Formula	Symmetry	System	Method	Remark	Theoretical E$_{gap}$ [eV]	measured
Sn2Ge3SiC2	Pm	-	DFT-HSE06	-	0.00	-
Sr$_{2}$YS$_{3}$(10-10) surface	P-3m1, No. 164	film thickness 10.5 Å	DFT-PBEsol	-	0.00	-
ZnSe (zinc selenide)	R-3m, No. 166	-	HSE06+D3	-	2.49	ZnSe (F-43m): band gap 2.7 eV (p-type)
Au$_{6}$AgIn$_{2}$(100) surface	P4$_{2}$/mnm, No. 136	film thickness 17.8 Å	DFT-r2SCAN	-	0.00	-
Sn$_{2}$Te$_{5}$(010) surface	C2/m, No. 12	film thickness 4.3 Å	DFT-r2SCAN	-	1.20	-
Ti$_{3}$ZrO$_{8}$	I-42m, No. 121	-	DFT-HSE06	-	4.04	-
RhPt$_{2}$Cu$_{5}$	I4/mmm, No. 139	-	DFT-PBEsol	-	0.00	-
Pd$_{3}$Se$_{2}$(100) surface	Cmcm, No. 63	film thickness 7.1 Å	HISS	-	0.00	-
In$_{3}$Al$_{2}$Sb$_{5}$(100) surface	I-4m2, No. 119	film thickness 4.5 Å	DFT (LDA)	-	1.00	-
Mg$_{2}$Pd$_{4}$Sn$_{3}$	-	slab model of the (001) surface, ~9 Å thick ({0001} of the parent hexagonal lattice), outermost Sn replaced by Ga	DFT-HSE06	-	0.00	-
Hg2Mg4SSe5	Cm	-	DFT-HSE06	-	2.02	-
ScCo	Pm-3m	-	r2SCAN+rVV10	-	0.00	band gap 0 eV (CsCl type, a metal, no gap)
AmOCl (americium oxychloride)	P4/nmm, No. 129	(100) surface plane, film thickness 7.9 Å	DFT-PBEsol	doubtful	0.00	-
Heusler NbCo$_{2}$Al	-	-	optPBE-vdW	-	0.00	-
SrNiSiN	P4/nmm	(100) surface, 3.7 Å film	DFT-HSE06	doubtful	0.37	-
LaNiGe$_{3}$(100) surface	I4mm, No. 107	film thickness 8.7 Å	rMGGAC	-	0.00	-
V$_{3}$C$_{2}$(010) surface	Cmcm, No. 63	film thickness 4.6 Å	r2SCAN+rVV10	-	0.00	-
Hf2TaRu	P4/mmm	(110) surface, 4.5 Å film	DFT-HSE06	-	0.00	-
Hf$_{2}$ZnC(001) surface	Cmcm, No. 63	film thickness 4.5 Å	DFT-HSE06	-	0.00	-
V3B4	Immm	(010) surface, 4.5 Å film	DFT-HSE06	-	0.00	-
In5P3As2	C2	(100) surface, 9.4 Å film	DFT-HSE06	-	1.42	In5P3As2 (alloy, F-43m): band gap 0.93 eV (film, 4 K, photoluminescence)
Ni2In3	P-3m1	-	DFT-HSE06	-	0.00	-
KNaCd2Sb2	P-3m1	-	DFT-HSE06	doubtful	0.52	-
Cs2TcBr6	Fm-3m	-	DFT-PBEsol	-	0.00	-
PtSe₄V	C2/m	-	HSE06+D3(BJ)	-	0.42	-
La$_{3}$Ni$_{2}$Si$_{3}$(001) surface	Cmcm, No. 63	film thickness 7.6 Å	DFT-HSE06	-	0.00	-
TaNbC$_{2}$(001) surface	I4$_{1}$/amd, No. 141	film thickness 8.9 Å	DFT-r2SCAN	-	0.00	-
LuZnSn$_{2}$(100) surface	P4/nmm, No. 129	film thickness 6.4 Å	r2SCAN+SOC	-	0.00	-
HfZrC	P3m1	-	HISS	-	0.00	-
K2HOBr	P21/m	(010) surface, 8.4 Å film	DFT-PBEsol	-	3.51	-
wurtzite-derived cadmium germanium nitride	-	-	HSEsol+SOC	-	2.24	-
BaOsRhP2	I-4m2	-	BEEF-vdW	-	0.00	-